Computed values

[HSE06] Ag2CuPO4 in P1: net magnetic moment = 0.00 μB/atom
[r²SCANh] Sn7WO16 in Immm: formation energy = -1.86 eV/atom
[PBEsol] pyrite-type Ir3Te8 in R-3: formation energy = -0.27 eV/atom
[r2SCAN] CoOs in Pmma: largest atomic moment = 1.40 μB, magnetisation = 0.00 T, size of the spin polarisation at Fermi level = 0.00 %, lead of parallel spins over the best other order = -7 meV per magnetic atom
[r²SCAN+rVV10] Bi4TeS5 in P2_1/m: net magnetic moment = 0.00 μB/atom
[r2SCAN] D022 TaPd3: formation energy = -0.48 eV/atom; vs experiment: formation enthalpy -144.4 kJ/mol (direct synthesis calorimetry at 1473 K)
[r2SCAN] Zr4O in Pm-3m: formation energy = -1.19 eV/atom
[r²SCAN+U+rVV10] Mn7Sb10O18I8 in P-1: barrier to sliding = 6.10 meV/Å²
[DD-RSH-CAM with spin-orbit coupling] RbAlH2 in Cmcm: calculated band gap = 2.12 eV
[r2SCAN] monoclinic silver antimony disulfide in Cc, spin polarization neglected: density = 5.38 g/cm³, cohesive energy = 3.04 eV/atom; vs experiment: AgSbS2 (miargyrite, Cc): density 5.25 g/cm³ (directly measured)
[r2SCAN] Dy4NiRh3 in Pmmm: shear modulus = 36 GPa, Young's modulus = 99 GPa
[r2SCAN] LaGd2Ni9 in R-3m, (01-15) surface: surface energy = 1.66 J/m2
[G0W0 with the Bethe-Salpeter equation (from r²SCAN)] Na3ErV2O8 in P2_1/c (remark: 4f levels left out): calculated optical gap by G0W0 and the Bethe-Salpeter equation = 3.97 eV, energy of the lowest direct exciton by G0W0 and the Bethe-Salpeter equation = 4.02 eV, calculated binding energy of the exciton that the optical gap counts = 2.35 eV
[r²SCAN0] Sr26ScO27 in Fm-3m: calculated band gap = 0.00 eV
[r²SCAN+rVV10] Ba2Pd12Bi7 in P-3: net magnetic moment = 0.00 μB/atom
[r2SCAN] Sc2RuHg in Fm-3m: volume = 18.6 Å³/atom